{"formula": "tetragonal FeSe", "sg": "P4/nmm", "case": "nanosheet, 2 layers", "xc": "LDA", "remark": "doubtful", "work function [eV]": 4.60, "observed": "FeSe (P4/nmm): work function = 5.05 eV (on the (001) face, by laser photoemission, on a cleaved crystal)"}
{"formula": "rocksalt MgO", "case": "neutral vacancy on the O sublattice (VO), 32-atom cell, Mg-rich", "xc": "r2SCAN", "remark": "doubtful: it includes the strain energy of another functional's geometry", "defect formation energy [eV]": 1.44}
{"formula": "trigonal SnGe3", "sg": "P3m1", "case": "neutral vacancy on the Sn sublattice (VSn), 36-atom cell", "xc": "PBEsol", "density of states within about 0.4 eV of the Fermi level [states/eV per atom]": 0.213}
{"formula": "cubic Sn4AsP3", "sg": "Pm-3m", "xc": "PBEsol", "energy of mixing from SnP and SnAs in the Fm-3m structure [meV/atom]": 11.35}
{"formula": "Ga5Al2As7", "sg": "Cm", "case": "neutral As vacancy (site 2 of 7), 42-atom cell", "xc": "r2SCAN", "remark": "doubtful", "net spin moment of the cell [μB]": 0.333, "largest spin moment on one atom [μB]": 0.038}
{"formula": "NiCuAl", "sg": "Cm", "xc": "r2SCAN", "density of states within about 0.2 eV of the Fermi level [states/eV per atom]": 0.485}
{"formula": "rhombohedral SnPS3", "sg": "R-3", "case": "nanosheet, 1 layer", "xc": "LDA", "electron affinity [eV]": 4.19}
{"formula": "tetragonal Hf3ZrO8", "sg": "P-4m2", "case": "neutral vacancy on the Zr sublattice (VZr), 48-atom cell", "xc": "PBE", "mean outward shift of the defect site's first shell of neighbours [Å]": 0.107, "largest shift of a host atom [Å]": 0.173}
{"formula": "rock-salt ScBi", "sg": "Fm-3m", "xc": "MS2", "density of states within about 0.2 eV of the Fermi level [states/eV per atom]": 0.177, "mean Fermi velocity [10⁵ m/s]": 6.908}
{"formula": "ZrMoN2", "sg": "P-6m2", "xc": "r2SCAN", "lattice constant a [Å]": 3.641, "lattice constant c [Å]": 4.473}
{"formula": "monoclinic Hf2Sn2Se3S5", "sg": "Cm", "xc": "PBE+D3(BJ)", "density [g/cm³]": 5.835, "mean distance to the nearest neighbour [Å]": 2.595, "lattice constant a [Å]": 24.70, "lattice constant b [Å]": 3.693, "lattice constant c [Å]": 6.382, "β of the conventional cell [°]": 104.2}
{"formula": "HfSnO4", "sg": "Cmmm", "case": "neutral Sn vacancy, under -0.75% of biaxial strain in the (001) plane ({001} on the underlying tetragonal axes), 24-atom cell", "xc": "PBEsol", "mean outward shift of the defect site's first shell of neighbours [Å]": 0.291, "largest shift of a host atom [Å]": 0.901}
{"formula": "monoclinic Hf2CuAl3", "sg": "Cm", "case": "neutral vacancy on the Hf sublattice (VHf) (site 2 of 2), 36-atom cell", "xc": "PBEsol", "mean outward shift of the defect site's first shell of neighbours [Å]": -0.060, "largest shift of a host atom [Å]": 0.218}
{"formula": "trigonal Pt2Ge", "sg": "P31m", "xc": "AM05", "density of states within about 0.4 eV of the Fermi level [states/eV per atom]": 0.225}
{"formula": "W3SSe5", "case": "nanosheet", "xc": "PBE", "remark": "doubtful", "ionization energy [eV]": 5.07}
{"formula": "face-centered cubic Au", "xc": "PBEsol", "density of states within about 0.4 eV of the Fermi level [states/eV per atom]": 0.329}
{"formula": "orthorhombic Ti2Co4AgAl", "sg": "Cmmm", "case": "(100) surface plane, 9.1 Å film", "xc": "PBEsol", "mean distance to the nearest neighbour [Å]": 2.439, "distance between the film's outermost nuclei [Å]": 8.157, "shortest distance between two atoms [Å]": 2.345}
{"formula": "tetragonal SrCaCu2O4", "sg": "I4/mmm", "case": "neutral antisite Cu on the Sr sublattice (CuSr), 32-atom cell", "xc": "PBE", "remark": "doubtful", "density of states within about 0.4 eV of the Fermi level [states/eV per atom]": 0.357}
{"formula": "monoclinic AlInGaAs3", "sg": "Cc", "xc": "PBE", "energy of formation [eV/atom]": -0.37}
{"formula": "orthorhombic Pb5Sn2S4Se3", "sg": "Imm2", "xc": "LDA", "theoretical gap between filled and empty levels [eV]": 0.081}
{"formula": "ThCr2Si2-type BaRu2As2", "case": "neutral Ba self-interstitial (Ba_i), 25-atom cell, from the pure elements", "xc": "r2SCAN", "remark": "doubtful: it includes the strain energy of another functional's geometry", "defect formation energy [eV]": 3.72}
{"formula": "L12 NiPt3", "xc": "WC", "density of states within about 0.4 eV of the Fermi level [states/eV per atom]": 1.450, "spin polarisation near the Fermi level [%]": -27.81, "largest spin moment on one atom [μB]": 0.677}
{"formula": "rhombohedral Sr2Hf7O16", "sg": "R-3", "xc": "HSE06@PBE", "theoretical widest gap near the Fermi level [eV]": 6.269, "theoretical gap between filled and empty levels [eV]": 6.269}
{"formula": "chalcopyrite CuInS2", "case": "(110) surface plane, 9.7 Å film", "xc": "HSE03", "ionization energy [eV]": 5.69, "observed": "CuInS2 (I-42d): ionisation energy = 5.05 eV"}
{"formula": "trigonal CdZnNF", "sg": "P3m1", "case": "(11-20) surface plane, 6.8 Å film", "xc": "PBE", "theoretical smallest direct gap [eV]": 0.238}
{"formula": "tetragonal TiSb2", "sg": "I4/mcm", "case": "Sn-for-Sb substitution (SnSb), 1 in 16", "xc": "PET-OMat-S (machine-learned potential)", "substitution energy [eV]": 0.16}
{"formula": "cubic Al3Zn", "sg": "Pm-3m", "case": "(111) surface plane, 7.0 Å film", "xc": "PBE", "remark": "doubtful", "density of states within about 0.2 eV of the Fermi level [states/eV per atom]": 0.435}
{"formula": "tetragonal AlGaAs2", "sg": "P4/mmm", "case": "(110) surface plane, 5.4 Å film", "xc": "PBE", "work function [eV]": 5.08}
{"formula": "rhombohedral In2SeS", "sg": "R3m", "case": "nanosheet, 2 layers", "xc": "LDA", "hole mass (harmonic mean over directions) [m_e]": 3.295}
{"formula": "rhombohedral HfSiC2", "sg": "R3m", "case": "(11-20) surface plane, 8.3 Å film", "xc": "PBEsol", "electron affinity [eV]": 3.06}
{"formula": "D023 ZrAl3", "sg": "I4/mmm", "case": "neutral Al vacancy (site 3 of 3), 32-atom cell, Zr-rich", "xc": "PBEsol", "defect formation energy [eV]": 1.25}
{"formula": "Si3Ge2C3", "sg": "Fmm2", "case": "(110) surface, 7.1 Å film", "xc": "PBEsol", "mean distance to the nearest neighbour [Å]": 1.936, "distance between the film's outermost nuclei [Å]": 7.048, "shortest distance between two atoms [Å]": 1.807}